Simulation summary

We ran Stillinger-Weber (force field) on a sheet of WMoS4 (-1% biaxial strain in its plane) (remark: without LO-TO splitting) and found that its highest Γ-point phonon frequency is 498 cm-1.
When a two-dimensional structure of GeS (uniaxial strain of +1.5% parallel to the shortest primitive vector) is calculated with PBE (remark: doubtful), the lattice constant b is 4.424 angstrom.
When SiO2 (P3221) is measured, a = 4.913, c = 5.405 Å (quartz, 298 K) and the density is 2.65 g/cm³ (β-quartz (low-temperature form, trigonal), 293 K). We ran LDA on alpha-quartz SiO₂ and found that its length of lattice vector a is 4.877 angstrom, its unit-cell parameter c is 5.382 angstrom, its ρ is 2.700 g/cc, its mean NN distance is 1.613 angstrom, its shortest bond length from O to its first coordination sphere is 1.613 angstrom and its maximum first-shell bond length around oxygen is 1.619 angstrom.
We ran r²SCAN on Cu3PS2Se2 (C2) (+6.75% shear strain between [100] and [010]) and found that its ΔE vs. the undeformed cell is 12.37 meV atom⁻¹ and its shear stress is 3.104 GPa.
When MgCd₃Zn₃O₇ (Cm) (+0.8% [001] uniaxial strain) is calculated with revPBE+D3, the electron effective mass is 0.13 m₀.
When ordered PbS₀.₅Se₀.₅ (R-3m) (biaxial ε_∥ = +3%, (0001) plane) is calculated with PBEsol, the softest optical mode frequency at q = 0 (negative if unstable) is 17.13 cm-1.
Measurements on PbF2 (cotunnite (alpha), Pnma) find a = 6.447, b = 3.902, c = 7.651 Å (powder, 300 K, Pnma setting, x-ray diffraction, on the paper's own axes). Measurements on unstrained PbF2 (α, PbCl2 type, Pnma) find a density of 8.37 g/cm³ (X-ray). We ran PBEsol on alpha-PbF₂ (Pnma) (biaxial ε_∥ = -0.5%, (010) plane) and found that its length of lattice vector a is 6.376 angstrom, its lattice constant b is 3.881 angstrom, its unit-cell parameter c is 7.625 angstrom, its ρ is 8.633 g/cc, its mean NN distance is 2.425 angstrom and its shortest bond length from Pb to its first coordination sphere is 2.412 angstrom.
We ran PBE on Na₂PtO₆ (R-3) (at 3 GPa) (remark: doubtful) and found that its electron effective mass is 1.17 m₀.
When PbSnTe₃ (R3m) is calculated with r2SCAN+rVV10, the formation enthalpy is -0.25 eV/atom.
When LiFePO₄ (Pnma) (biaxial ε_∥ = -1%, (001) plane) is calculated with PBEsol, the maximum first-shell bond length around lithium is 2.185 angstrom and the strain along the (001) plane normal is 0.675 %.
We ran PBEsol on Mg4CGe (P4/mmm) (remark: doubtful: the cell is unstable against strain in DFT) and found that its elastic stiffness coefficient c11 is 127.5 GPa, its elastic stiffness coefficient c12 is 45.86 GPa, its elastic stiffness coefficient c13 is 23.69 GPa, its elastic stiffness coefficient c33 is 168.3 GPa and its elastic stiffness coefficient c44 is -5.09 GPa.
Experiment gives unstrained AgNbO3 (Pbcm) a volume of 12.15 Å³/atom (292 K, diffraction). We ran PBEsol on tetragonal AgNbO₃ (biaxial ε_∥ = -2%, (001) plane) and found that its volume is 11.6 Å^3/atom.
When TaVO5 (Cm) is calculated with PBEsol, the mean distance between the vanadium site and the 6 closest atoms is 1.929 angstrom.
We ran PET-OMat-S (machine-learned potential) on ZrIr₄Hg (F-43m) and found that its shear modulus (VRH average) is 64.90 GPa, its E_Hill is 177.4 GPa, its elastic stiffness coefficient c11 is 284.4 GPa, its elastic stiffness coefficient c12 is 191.7 GPa and its elastic stiffness coefficient c44 is 81.32 GPa.
When Ga₂AlP₃ (Cm) (Cm-ordered, unlike-pair fraction 39%) is calculated with WC, the computed band gap E_g is 1.48 eV.
In experiments on unstrained Sb2Se3 (orthorhombic, Pnma), the smallest direct gap is 1.17 eV (298 K). When Sb₂Se₃ (Pnma) (-0.5% [001] uniaxial strain) is calculated with HSE06@PBE, the computed direct gap E_g,dir is 1.226 eV.
When Mg3As2 (Pn-3m) is measured, the volume is 22.70 Å³/atom (diffraction). When beta-Mg₃As₂ is calculated with revTPSS, the volume is 21.3 Å^3/atom.
We ran PBE on Ta₂ZrN₃ (P-62m) and found that its incompressibility is 279 GPa.
When cubic SrCl₂ (+2.25% [110]/[001] shear strain) is calculated with PBE, the ΔE vs. the undeformed cell is 0.402 meV atom⁻¹ and the shear stress is 0.193 GPa.
We ran PBE+D3(BJ) on BiSb₃SeTe₅ (Cm) (biaxial ε_∥ = +2.4%, (100) plane) and found that its volume is 31.7 Å^3/atom.
We ran r²SCAN on ordered Cd₀.₂₅Zn₀.₇₅Te (P3m1) (biaxial ε_∥ = -1.2%, (0001) plane) and found that its electron effective mass is 0.12 m₀.
We ran GFN1-xTB (tight binding) on Ga2PAs (P-4m2) (on the lattice of In2PAs) and found that its elastic stiffness coefficient c44 is 27.81 GPa, its Poisson's ratio from the Hill-averaged bulk and shear moduli is 0.148, its longitudinal sound velocity v_l (polycrystalline) is 4.057 km s⁻¹, its polycrystalline shear wave velocity is 2.608 km s⁻¹ and its Debye temperature (elastic) is 283.3 K.
When AlCdInO₄ (R3m) is calculated with MACE-MPA-0+D3(BJ) (machine-learned potential), the volume is 12.4 Å^3/atom.
We ran PBE on P₂OTe₂ (P4/nmm) and found that its ρ is 5.254 g/cc, its mean NN distance is 2.401 angstrom, its length of lattice vector a is 3.758 angstrom, its unit-cell parameter c is 14.91 angstrom and its average P-site bond length (first coordination sphere) is 2.440 angstrom.
We ran r²SCAN on RuIr₅ (C2/m) ([001] axis strained by -3.6%, remaining dimensions unchanged) and found that its average DOS within approximately ±0.2 eV of the Fermi level is 0.767 states/eV per atom, its ΔE vs. the undeformed cell is 45.60 meV atom⁻¹ and its applied uniaxial stress (σ > 0 for tension) is -30.58 GPa.
We ran MACE-MPA-0 (machine-learned potential) on Ni₃Fe (R-3m) and found that its formation enthalpy is -0.01 eV/atom.
When ordered Ga₀.₅Al₀.₅Bi (P3m1) (-4.5% [0001] uniaxial strain) is calculated with PET-OMat-S (machine-learned potential), the volume is 33.0 Å^3/atom.
When Pb₂TiVO₆ (P4/mmm) is calculated with PBE, the computed band gap E_g is 0.00 eV.
We ran PBE on Ba₂TiSnO₆ (P4/mmm) (remark: doubtful) and found that its electron effective mass is 0.41 m₀.
We ran HSE06 on a sheet of InSe and found that its computed band gap E_g is 2.24 eV.
We ran PW91 on Zn₄SSe₂Te (Pmm2) and found that its volume is 24.7 Å^3/atom.
When Sr₂HfNbO₆ (P4/mmm) is calculated with PBE, the volume is 13.8 Å^3/atom.